DFT results

Q: What does PBE+D3(BJ) give for LiCa2In [Fm-3m]?
A: The average volume per atom is 27 Å^3/atom.

Task: estimate the Vashishta (force field) result for triclinic SiO2 [P1] (-2.4% (001) biaxial strain).
Answer: average volume per atom 16 Å^3/atom
In experiments on unstrained SiO2 (P1), the volume is 14.74 Å³/atom (diffraction).

Task: estimate the revPBE result for monoclinic ordered Hf0.5Zr0.5O2 [P21] (+0.8% (100) biaxial strain).
Answer: effective mass of electrons 1.45 m0

Task: estimate the PBEsol result for SnSi5C6 [P3m1] (-4.5% uniaxial strain along [0001]).
Answer: average volume per atom 11 Å^3/atom